DFT results

- Mn$_{2}$MoO$_{6}$ (Pbcn): r²SCAN+U calculated direct band gap 0.36 eV
- BaPdAl$_{2}$O$_{5}$ (C2): r2SCAN calculated direct band gap 1.02 eV
- La$_{3}$Sc$_{2}$AlO$_{9}$ (P$\bar{1}$): HSE06 calculated direct band gap 5.91 eV
- LiY2VN4 (P21), no spin: r2SCAN calculated direct band gap 1.37 eV
- Sc$_{2}$Te$_{3}$ (R$\bar{3}$c): HSE06 calculated direct band gap 1.16 eV
- K$_{3}$OsNb$_{2}$O$_{9}$ (P4/mmm): HSE06 calculated direct band gap 2.11 eV
- CrSI (Pmmn): HSE06 calculated direct band gap 1.52 eV
- LaBiOSeS (P4/nmm): HSE06 calculated direct band gap 1.06 eV; vs experiment: band gap = 0.5 eV (polycrystal, diffuse reflectance)
- B5O3N3 (Ama2): HSE06 calculated direct band gap 6.10 eV
- In$_{2}$WO$_{7}$ (P$\bar{1}$): r²SCAN+rVV10 calculated direct band gap 1.85 eV
- NaSbF$_{6}$ (P2$_{1}$/c): HSE06 calculated direct band gap 7.81 eV
- MgPNS2 (P42/mcm): r²SCAN+rVV10 calculated direct band gap 3.16 eV
- Cu$_{2}$MoO$_{5}$ (C2/m): r²SCAN+U calculated direct band gap 1.85 eV
- BiPaHfO$_{6}$ (C2/m): r2SCAN calculated direct band gap 3.15 eV
- Bi$_{5}$Mn$_{7}$O$_{18}$ (P$\bar{1}$): HSE06 calculated direct band gap 1.87 eV
- AgTiNbO$_{5}$ (C2/m): r2SCAN calculated direct band gap 2.19 eV
- Cu$_{2}$GeO$_{5}$ (R$\bar{3}$m): r2SCAN calculated direct band gap 1.21 eV
- WN2 (P-6m2): r2SCAN calculated direct band gap 1.55 eV
- P$_{2}$SI$_{4}$ (Fdd2): HSE06 calculated direct band gap 2.86 eV
- DyAl2PBr6 (P-1): r²SCAN+rVV10 (remark: 4f levels left out) calculated direct band gap 2.87 eV
- BiGa$_{3}$O$_{6}$ (Pbcm): r²SCAN+rVV10 calculated direct band gap 3.79 eV
- delafossite CuGaO2 (R-3m): HSE06 calculated direct band gap 3.88 eV; vs experiment: CuGaO2 (Pna21): band gap = 1.47 eV (powder, diffuse reflectance absorption edge)
- Mo4O11 (Pc): r²SCAN+U calculated direct band gap 0.52 eV
- Be$_{4}$Al$_{7}$BO$_{16}$ (P1): HSE06 calculated direct band gap 8.48 eV
- Au1 Cr1 S2 (P63/mmc, no. 194): HSE06 calculated direct band gap 2.63 eV
- ScAl(BO3)2 (R-3): HSE06 calculated direct band gap 6.75 eV
- orthoferrite YbFeO$_{3}$ (Pnma): HSE06 calculated direct band gap 3.62 eV; vs experiment: optical gap = 2.1 eV (orthorhombic)
- CoHfO$_{3}$ (P6$_{3}$mc): r²SCAN+U calculated direct band gap 3.37 eV
- BiAlO3 (Pna21), no spin: r2SCAN calculated direct band gap 3.81 eV
- Na9Li4Fe3Zr3Ti5O27 (P3): HSE06 calculated direct band gap 3.33 eV
- BiNbO$_{4}$ (P2$_{1}$): SCAN calculated direct band gap 3.21 eV, calculated E$_{gap}$ with SO coupling 2.65 eV; vs experiment: BiNbO4 (P-1): band gap = 3.36 eV (powder, diffuse reflectance); BiNbO4 (Pnna): optical gap = 3.08 eV (at an unstated temperature, by diffuse reflectance, on a polycrystal)
- La$_{3}$O$_{4}$F (Cmcm): r2SCAN calculated direct band gap 3.58 eV